Compound; Symmetry; System; lab value; Theory; Remark; Result
Sr2CaF6; Immm; -; -; SevenNet-0 (machine-learned potential); -; "shear modulus (VRH average) 31.58 GPa; VRH-averaged elastic modulus E 82.29 GPa; highest phonon frequency at q = 0 for the cell used in the calculation 327.9 cm⁻¹; ν (Hill average) 0.303; isotropic aggregate VP 5.400 km s⁻¹; speed of sound (shear waves, polycrystal) 2.871 km s⁻¹"
Be2TeO; Cm; -; -; rSCAN; doubtful: it includes the strain energy of another functional's geometry; mixing enthalpy with respect to P63mc BeO and P63mc BeTe 329.2 meV atom⁻¹
MgIr2ZnGa2; P-3m1; -; -; r2SCAN+SOC; -; average volume per atom 14.5 A^3/atom
NaClF2; R-3m; -; -; SevenNet-l3i5 (machine-learned potential); -; average volume per atom 17.8 A^3/atom
K4IBrCl2F4; Amm2; -; -; PBEsol; without LO-TO splitting; highest-frequency Γ mode without LO–TO splitting 356 cm⁻¹
Ag5Pd; R32; on the lattice of Ag5In; -; PET-MAD-S 1.6 (machine-learned potential); without LO-TO splitting; highest-frequency Γ mode without LO–TO splitting 143 cm⁻¹
Cu3AuAg; C2/c; -; -; r2SCAN; -; "N(E) within ~0.4 eV of EF 0.270 states/eV per atom; highest phonon frequency at q = 0 for the cell used in the calculation 224.9 cm⁻¹"
Ag2CdSnS2Se2; Fmm2; -; -; r2SCAN; without LO-TO splitting; highest-frequency Γ mode without LO–TO splitting 318 cm⁻¹
Ti2VMo9; Immm; -; -; PET-MAD-S 1.6 (machine-learned potential); -; ΔHf -0.14 eV/atom
Mg6TeS5; Pm; -; -; r2SCAN; -; "density 2.470 g cm⁻³; average nearest-neighbor distance 2.475 angstrom; length of lattice vector a 7.103 angstrom; b lattice parameter 4.109 angstrom; lattice parameter c 10.27 angstrom; lattice parameter β (conventional cell) 103.4 deg"
Sc2NbSi2; P4/mbm; -; -; HSE06; -; average volume per atom 17.9 A^3/atom
Rb2HgTe; Fm-3m; -; -; r2SCAN; -; average volume per atom 40.1 A^3/atom
2H-CuAlO2; P63/mmc; -3.6% biaxial strain in the (11-20) plane; unstrained CuAlO2 (R-3m): electronic permittivity 3.6 (single crystal, along c, refractive index from interference fringes); r2SCAN; -; "lowest optical-branch frequency at the BZ center (negative for an imaginary mode) 47.97 cm⁻¹; average high-frequency dielectric constant 5.310; static refractive index n(0) averaged over directions 2.304"
Cd2HgMgS4; Pmm2; -; -; HISS; -; calculated band gap 2.44 eV
Cu4TiTe4; I-42m; -; -; PET-OMat-S (machine-learned potential); -; average volume per atom 24.2 A^3/atom
Ga3PAs2; I-4m2; (001) biaxial strain, ε = +1.2%; -; r2SCAN; -; calculated band gap 1.18 eV